formula & space group & system & method & result & measured \\
\hline
VMo$_9$As$_8$ & P4/m, tetragonal & - & DFT-PBEsol & cell volume per atom 16.4 Å^3/atom & - \\
Sn$_2$TeSe & R3m, rhombohedral & - & the study of doping limits (r²SCAN+rVV10, against HSE06's band edges) & p-type Fermi-level pinning energy above the valence-band maximum -0.78 eV; n-type doping limit below the conduction band minimum 0.20 eV & - \\
orthorhombic SrHfO$_3$ & Pnma, orthorhombic & (121) facet & DFT-r2SCAN & specific surface energy 1.43 J m⁻² & - \\
MnIrGa$_2$ & I4/mmm, tetragonal & (114) facet & DFT-r2SCAN & specific surface energy 1.27 J m⁻² & - \\
Y$_5$Rh$_4$Ge$_{10}$ & P4/mbm, tetragonal & (001) facet & DFT-r2SCAN & specific surface energy 1.47 J m⁻² & - \\
Ca$_{18}$Mg$_5$PtO$_{24}$ & P-1, triclinic & (11-1) facet & DFT-r2SCAN & specific surface energy 1.26 J m⁻² & - \\
Cs2KSc9Hf6N18 & P-31m & - & DFT-r2SCAN & crystal density 7.17 g/cm³; signed distance to the hull of all other phases (positive above) 23 meV atom⁻¹; cohesive energy of the solid 6.37 eV per atom & - \\
Ba$_4$Al$_6$O$_{13}$ & I-43m, cubic & - & DFT-PBEsol & crystal density 3.81 g/cm³; signed distance to the hull of all other phases (positive above) 27 meV atom⁻¹ & - \\
SrZnSi & P6$_3$/mmc, hexagonal & - & DFT-r2SCAN & crystal density 4.21 g/cm³; signed distance to the hull of all other phases (positive above) -59 meV atom⁻¹; cohesive energy of the solid 3.16 eV per atom; DOS at the Fermi level 0.17 per eV per atom & density 4.13 g/cm³ (Ni2In type, direct density measurement) \\
La$_2$Au$_5$Ge$_3$ & Ibam, orthorhombic & (211) facet & DFT-r2SCAN & specific surface energy 0.90 J m⁻² & - \\
Rh5AgIn6 & Pmmm & - & r²SCAN+rVV10 & total magnetic moment per atom 0.00 μ_B/atom & - \\
Bi$_2$O$_2$(C$_4$O$_4$) & C2/m, monoclinic & - & an optimally tuned hybrid (PBE-based, with a spin-orbit correction) & calculated smallest vertical gap minus fundamental gap at the optimally tuned hybrid level 0.26 eV & - \\
Li$_{18}$CaMg$_2$Hf$_6$Zr$_6$N$_{24}$ & C2/m, monoclinic & - & DFT-r2SCAN & cell volume per atom 10.4 Å^3/atom & - \\
Ga$_2$GeS & I-42d, tetragonal & - & DFT-HSE06 & calculated smallest direct band-gap energy E$_g$,dir 1.65 eV; calculated E$_g$^SOC 1.62 eV & - \\
V$_7$Ir & I4/mmm, tetragonal & (116) facet & DFT-r2SCAN & specific surface energy 3.08 J m⁻² & - \\
AlW(PO$_4$)$_3$ & R-3, rhombohedral & - & DFT-HSE06 & calculated smallest direct band-gap energy E$_g$,dir 3.79 eV & - \\
Cd$_2$Pb$_3$Bi & I4$_1$/amd, tetragonal & (116) facet & DFT-r2SCAN & specific surface energy 0.34 J m⁻² & - \\
WMoSe$_2$S$_2$ & P3m1, trigonal & - & r²SCAN+rVV10 & heat of formation -0.81 eV per atom & - \\
RbAg$_2$VSe$_3$S & P1, triclinic & - & DFT-r2SCAN & cell volume per atom 30.6 Å^3/atom & - \\
FeCo4Ni5 & Cmmm & - & DFT-r2SCAN & heat of formation -0.04 eV per atom & - \\
La$_2$BiInO$_7$ & P4$_1$22, tetragonal & - & HSEsol & calculated smallest direct band-gap energy E$_g$,dir 2.12 eV; calculated E$_g$^SOC 2.15 eV; crystal density 7.52 g/cm³; signed distance to the hull of all other phases (positive above) -25 meV atom⁻¹ & - \\
(NS$_2$)(AsF$_6$) & C2/m, monoclinic & - & r²SCAN+rVV10 & crystal density 2.93 g/cm³; signed distance to the hull of all other phases (positive above) 60 meV atom⁻¹; cohesive energy of the solid 3.46 eV per atom & density 2.66 g/cm³ (monoclinic, single crystal, 293 K, X-ray density, X-ray diffraction) \\
SrCa$_2$Br$_2$F$_4$ & I4/mmm, tetragonal & - & DFT-HSE06 & calculated smallest direct band-gap energy E$_g$,dir 6.04 eV & - \\
Ca$_4$Th$_3$Sn$_2$As$_8$ & R-3m, rhombohedral & - & r²SCAN+rVV10 & cell volume per atom 26.9 Å^3/atom & - \\
ReSeS & F-43m & - & DFT-HSE06 & calculated electronic band gap 1.08 eV & ReSeS (alloy, P-1): optical gap 1.39 eV (exciton peak in optical absorption) \\
Ga$_2$S$_3$ & Imm2, orthorhombic & - & DFT-r2SCAN & electronic dielectric permittivity ε$_{el}$ (r2SCAN meta-GGA) 3.77 & Ga2S3 (γ, F-43m): electronic permittivity 5.8 (298 K, infrared reflectivity) \\
KGa$_3$O$_5$ & Pna2$_1$, orthorhombic & - & DFT-HSE06 & calculated smallest direct band-gap energy E$_g$,dir 4.07 eV; calculated E$_g$^SOC 4.07 eV & - \\
Ce$_7$Y$_2$Pt$_2$Pa$_2$O$_{24}$ & Immm, orthorhombic & - & DFT-r2SCAN & heat of formation -3.43 eV per atom & - \\
PdZn$_{15}$P$_{32}$ & P1, triclinic & - & DFT-HSE06 & calculated E$_g$^SOC 0.54 eV & - \\
CaNiSi2O6 & C2/c & - & r²SCAN+U & bulk modulus 125 GPa & bulk modulus 124 GPa (single crystal, single-crystal X-ray P-V data to 7.76 GPa) \\
Y5Ge4Se14 & P-1 & - & r²SCAN+rVV10 & total magnetic moment per atom 0.00 μ_B/atom & - \\
La$_2$Hf$_3$ & Cmcm, orthorhombic & - & DFT-r2SCAN & rigidity modulus 24 GPa; E-modulus 59 GPa & - \\